Computed values

Within r2SCAN, Ti3Co5Al4 [Pmm2, no. 25] (+4.5% biaxial strain parallel to (010)) (remark: doubtful) is found to have a net magnetic moment μ of 0.16 Bohr magnetons per atom.
Within r2SCAN, Ca2HfTiO6 [P4/mbm, no. 127] (remark: doubtful) is found to have a CBM effective mass of 0.79 mₑ.
Within r2SCAN, Mn4Co5 [I4/mmm, no. 139] (+2.4% [100] uniaxial strain) is found to have a mean density of states in a window of roughly ±0.2 eV centred on EF of 0.413 states/eV per atom, a spin polarisation near the Fermi level of -23.13 %, a maximum spin magnetic moment on a single atom of 3.528 μB, a total energy per atom referenced to zero strain of 2.839 meV atom⁻¹ and an applied uniaxial stress (σ > 0 for tension) of 3.050 GPa.
CuAuNiSn2 [P3m1, no. 156] was studied in MACE-MPA-0 (machine-learned potential), where its ΔEf equals -0.09 eV atom⁻¹.
MgZn5SiO8 [Immm] was studied in r2SCAN+D3(BJ), where its hole effective mass mh* harmonically averaged over directions equals 0.881 mₑ.
Within r2SCAN, LaMnSiN [P4/nmm, no. 129] (without spin polarization) is found to have a mean density of states in a window of roughly ±0.4 eV centred on EF of 0.616 states/eV per atom and an energy difference ΔE with respect to the ferromagnetically initialised state of 492.7 meV per Mn atom.
CoWF6 [R-3] was studied in PBEsol, where its calculated energy band gap equals 0.00 eV.
Within r2SCAN+SOC, phi-AgIn2 (-0.75% [001] uniaxial strain) is found to have a volume of 22.3 Å³ per atom. Measurements on unstrained AgIn2 (I4/mcm) find a volume of 22.17 Å³/atom (diffraction).
Ba2Pt3CuSn4 [P-4m2, no. 115] (pressurized to 1.5 GPa) was studied in HSEsol, where its mean density of states in a window of roughly ±0.2 eV centred on EF equals 0.408 states/eV per atom.
Within DD-PBE0, BeCaO2 [I-42d] is found to have an energy at which optical absorption first reaches 10 per micrometre of 8.333 eV, a reflectivity at 589 nm of 7.393 %, an index of refraction at 589 nm of 1.747, an extinction coefficient k at 589 nm of 0.000, an index of refraction at 193 nm of 1.947 and an extinction coefficient k at 193 nm of 0.000.
Within rev-vdW-DF2, stibnite Sb2S3 [Pnma] (+1.5% biaxial strain in the (100) plane) is found to have a CBM effective mass of 0.47 mₑ.
Within LDA (VWN), D03 Fe3Si is found to have a mean density of states in a window of roughly ±0.2 eV centred on EF of 0.969 states/eV per atom, an average Fermi velocity of 2.064 10⁵ m/s, a spin polarisation near the Fermi level of 8.50 % and a maximum spin magnetic moment on a single atom of 2.484 μB. In the lab, it shows an ordered moment of 1.35 μB (DO3 ordered, for Fe, polarized neutron diffraction).
Within HSE06, BaLaFeHfO6 [I-4] (remark: not the ground state) is found to have a net magnetic moment μ of 0.50 Bohr magnetons per atom.
Within PBEsol, Ca2PdH4 [I4/mmm] is found to have an elastic stiffness constant C13 of 29.26 GPa, an elastic stiffness constant C33 of 102.4 GPa, an elastic stiffness constant C44 of 26.95 GPa, a VRH Poisson's ratio of 0.243, a longitudinal sound speed in the polycrystalline material of 5.027 km s⁻¹ and a transverse elastic wave velocity in the polycrystal of 2.928 km s⁻¹.
Hg2ZnSb2 [P3m1] was studied in PBEsol, where its density equals 9.397 g/cc, its average distance from each atom to its closest neighbor equals 2.870 Å, its unit-cell parameter a equals 4.330 Å, its c lattice constant equals 7.727 Å and its Hg-site bond distance averaged over the first neighbor shell equals 2.969 Å.
Within r2SCAN, NpRu2 [Fd-3m, no. 227] (remark: doubtful) is found to have a ΔEf of -0.22 eV atom⁻¹.